Simulation summary

Cs2MgAg2P2 in C2/m / HSE06 / calculated band gap 2.3 eV
Zn4FeScO7 in P3m1 / r2SCAN+U / largest atomic moment 3.78 μB / lead of parallel spins over the best other order -234 meV per magnetic atom
Ba2Sr(O2)3 in Immm / HSE06 / calculated band gap 3.9 eV
MnNb4N5 in Cmcm / r2SCAN / density 7.80 g/cm³ / energy above competing phases 17 meV/atom / cohesive energy 6.47 eV/atom / states at Fermi level 0.13 per eV per atom
Cs2AgTaSe4 in Imm2 / PET-MAD, harmonic, on a structure that the potential relaxed and DFT didn't / lowest optical phonon at Γ (negative if imaginary) by a learned potential 20 cm⁻¹ / highest phonon at Γ without the LO shift by a learned potential 277 cm⁻¹ / lowest phonon among the waves that double the cell (negative if imaginary) by a learned potential 14 cm⁻¹ / most imaginary phonon (negative, or 0 if there is none) by a learned potential 0 cm⁻¹ / top of the phonon spectrum by a learned potential 286 cm⁻¹ / mean phonon frequency by a learned potential 109 cm⁻¹
potassium hexabromoplatinate(IV) in P4/mnc / PBE / volume 33 Å³/atom [observed: K2PtBr6 (Fm-3m): volume 30.80 Å³/atom (diffraction)]
SrCuO2I in Cmcm / HSE06 / formation energy -1.5 eV/atom
lead magnesium tungstate in C2 / r2SCAN / volume 13 Å³/atom [observed: Pb2MgWO6 (Pnma): volume 12.90 Å³/atom (diffraction)]
RbKLiAlF6 in F-43m / HSE06 / calculated least direct gap 10.06 eV
bismuth selenide in Pbcn, no spin / r2SCAN+rVV10 / calculated band gap 0.8 eV [observed: Bi2Se3 (tetradymite, R-3m): band gap 0.27 eV (298 K)]
MgGaAlO4 in Imma / HSE06 / calculated band gap 5.3 eV
KNaTe in Pnma / HSE06 under pressure (with r2SCAN+rVV10's cells and pressures) / HSE06 gap's slope with the logarithm of the volume -3.31 eV / least direct HSE06 gap's slope with the logarithm of the volume -3.31 eV
arsenopyrite-type OsAsS / r2SCAN / shear modulus 128.7 GPa / Young's modulus 313 GPa
Cu2TiO3 in C2/m / HSE06 / formation energy -1.8 eV/atom
MnCo3 in Pmmn / r2SCAN / density 8.27 g/cm³ / cohesive energy 4.28 eV/atom / states at Fermi level 0.863 per eV per atom
ZnCoCrO4 in P-4m2 / r2SCAN+U / magnetic moment 0.0 μB/atom